DFT results

r2SCAN+rVV10 run on silicon diphosphide (C2) finished: volume = 18.9 Å³/atom [lab value: SiP2 (Pa-3): volume 15.36 Å³/atom (diffraction)]
HSEsol run on Ba2HgWO6 (barium mercury tungsten oxide) (R-3) finished: volume = 14.6 Å³/atom
BEEF-vdW run on Y2TlAs (yttrium thallium arsenide) (P63/mmc) finished: volume = 28.2 Å³/atom
r2SCAN+U run on vanadium tetrabromide (P-43m) finished: volume = 38.3 Å³/atom
r2SCAN+U run on nickel(II) oxide (P63/mmc) finished: volume = 9.2 Å³/atom [lab value: NiO (Fm-3m): volume 9.08 Å³/atom (diffraction)]
r2SCAN+rVV10 run on Lu2TeI2 (P-3m1) finished: volume = 32.1 Å³/atom
r2SCAN run on Y2Au intermetallic (Pnma) finished: volume = 26.4 Å³/atom [lab value: volume 26.05 Å³/atom (293 K, diffraction)]
r2SCAN+D4 run on OH2SeCl4 (P1) finished: volume = 21.0 Å³/atom